Computed values

According to DD-r2SCANH, MnRb<sub>3</sub>O<sub>4</sub> (I-42m) (at 1 GPa) has a largest on-site spin moment of 1.961 Bohr magnetons.
At the GGA-PBEsol level, ordered Zn<sub>0.5</sub>Cd<sub>0.5</sub>Se<sub>2</sub> (P2<sub>1</sub>/c) shows a direction-averaged hole mass m<sub>h</sub> (harmonic mean) of 0.359 m_0, a G<sub>H</sub> of 24.05 GPa, a VRH-averaged elastic modulus E of 64.03 GPa, a ν<sub>H</sub> of 0.331 and a speed of sound (longitudinal, polycrystalline) of 3.928 km s⁻¹.
At the GGA-PBEsol level, Ga<sub>2</sub>MgO<sub>4</sub> (Pnma) shows a ΔE<sub>f</sub> of -2.15 eV per atom.
At the HSE06 level, BiSn<sub>2</sub>Ag<sub>6</sub>Pd<sub>3</sub> (P3m1) shows a near-Fermi-level density of states (DOS, window half-width ≈ 0.4 eV) of 0.243 states/eV per atom.
According to MACE-MPA-0 (machine-learned potential), SnAl<sub>5</sub>Ni<sub>6</sub> (Cmmm) (remark: without LO-TO splitting) has an ω<sub>max</sub>(Γ) of 330 cm-1.
According to SevenNet-l3i5+D3(BJ) (machine-learned potential), MgNaSbI<sub>6</sub> (P312) has a lowest zone-center optical phonon frequency (negative if imaginary) of 23.61 cm-1.
According to SevenNet-0 (machine-learned potential), Pt<sub>3</sub>Pd<sub>3</sub>V<sub>2</sub> (Pmmm) (remark: without LO-TO splitting) has an ω<sub>max</sub>(Γ) of 182 cm-1.
At the GGA-PBEsol level, GaZnNi<sub>2</sub>Fe<sub>4</sub> (P-4m2) shows a theoretical VBM–CBM gap of 0.00 eV.
According to r²SCAN, PbBi2Ta2O9 (I4/mmm) has a ΔE<sub>f</sub> of -2.27 eV per atom.
According to BEEF-vdW, ordered In<sub>0.125</sub>Ga<sub>0.875</sub>Te<sub>0.25</sub>Se<sub>0.75</sub> (P3m1) (at 6 GPa) has a volume per atom of 24.5 A^3/atom.
At the GGA-PBEsol level, Zn<sub>2</sub>Pd (C2/m) (at the lattice parameters of PdAu<sub>2</sub>) shows a near-Fermi-level density of states (DOS, window half-width ≈ 0.2 eV) of 0.369 states/eV per atom.
At the GGA-PBEsol level, ZnAu<sub>2</sub>MgBa (C2) shows a ΔE<sub>f</sub> of -0.54 eV per atom.
According to BEEF-vdW, C14 Laves phase Co<sub>2</sub>Nb has a theoretical VBM–CBM gap of 0.00 eV. Experimentally, Co2Nb (MgCu2 type, Fd-3m) has a band gap of 0 eV (a metal, no gap).
According to PET-OMAD-S (machine-learned potential), TiCdBr<sub>6</sub> (R-3) has a ΔE<sub>f</sub> of -1.12 eV per atom.
At the r2SCAN+D3(BJ) level, SbI<sub>3</sub>Cl<sub>8</sub> (P-1) shows a volume per atom of 31.3 A^3/atom. Measurements on it find a volume of 31.29 Å³/atom (diffraction).
According to r²SCAN, W5Ta (P4/mmm) (+2% biaxial strain in the (001) plane) has a volume per atom of 16.6 A^3/atom.